First-principles data

With HSE06+D3, we obtain for trigonal ZrMo₂O₈ (P3̄m1, no. 164) ([11̄00] axis strained uniaxially by +2%) a theoretical E_g (direct) of 4.763 eV, an E_strain of 1.849 meV per atom and a uniaxial stress σ (positive in tension) of 1.734 GPa.
Calculations on rhombohedral GaS (R3̄m, no. 166) ((101̄0) in-plane biaxial strain of +2%) with r2SCAN+D3(BJ) yield a theoretical E_g (direct) of 2.041 eV. When GaS (3-layer polytype, R-3m) is measured, the band gap is 2.55 eV (film, room-temperature photoluminescence).
With AM05, we obtain for orthorhombic Rb₂PbTe₂ (Ibam, no. 72) ((001) in-plane biaxial strain of -0.75%) a theoretical E_g (direct) of 1.598 eV.
Calculations on cubic CdO (Fm3̄m, no. 225) ((001) in-plane biaxial strain of +2%) with DFT-HSE06 (remark: doubtful) yield a theoretical E_g (direct) of 2.109 eV. When unstrained CdO (Fm-3m) is measured, the smallest direct gap is 2.28 eV (100 K, thermoreflectance).
Calculations on Ca3MgMo4O16 (C2) (+1.5% shear strain between [001] and [010]) with HSEsol yield a theoretical E_g (direct) of 4.213 eV.
Calculations on trigonal Ga₄NP₃ (P3m1, no. 156) (under 6 GPa pressure) with DFT-HSE06 yield a theoretical E_g (direct) of 0.170 eV.
Calculations on trigonal KAlSe₂O₈ (P3̄m1, no. 164) (under 8 GPa pressure) with DFT-HSE06 yield a theoretical E_g (direct) of 5.427 eV and a median ħω of optical transitions of 13.28 eV.
With DFT-HSE06, we obtain for orthorhombic Mg₂HgSSe₂ (Cmc2₁, no. 36) a theoretical E_g (direct) of 2.530 eV and a hole effective mass (harmonic mean over directions) of 0.500 m₀.
Calculations on tetragonal Li₁₀SiP₂Se₁₂ (P4₂mc, no. 105) ([100] axis strained uniaxially by +1%) with DFT (LDA) yield a theoretical E_g (direct) of 1.464 eV.
With TM, we obtain for anatase-type SnO₂ a theoretical E_g (direct) of 2.062 eV. In experiments on SnO2 (P42/mnm), the band gap is 3.5 eV (n-type electrode).
With HSE06+D3(BJ), we obtain for SiH3BrClF (Pnma) a theoretical E_g (direct) of 3.743 eV.
Calculations on triclinic C₂₆H₈I₂F₁₄N₂O₄ (P1̄, no. 2) with HISS+SOC yield a theoretical E_g (direct) of 2.585 eV.
With DFT-r2SCAN, we obtain for orthorhombic Ba₂Bi₂O₇ (Imma, no. 74) a theoretical E_g (direct) of 0.846 eV.
With HSE06+D3(BJ), we obtain for C4H5NO4Se (P-1) a theoretical E_g (direct) of 4.773 eV.
With r2SCAN+rVV10, we obtain for trigonal ZrSn₂PtS₈ (P3m1, no. 156) ([11̄00] axis strained uniaxially by +3%) a theoretical E_g (direct) of 1.409 eV.
Calculations on tetragonal LuScCu₂O₂Se₂ (P4mm, no. 99) (under 5 GPa pressure) with DFT-HSE06 yield a theoretical E_g (direct) of 2.521 eV.